Computed values

In the lab, ZrGeO4 (I41/a) shows a volume of 10.41 Å³/atom (diffraction). zirconium germanate (P-4m2, tetragonal) was studied in rigid-ion Morse (force field), where its mean atomic volume equals 10.9 A^3/atom.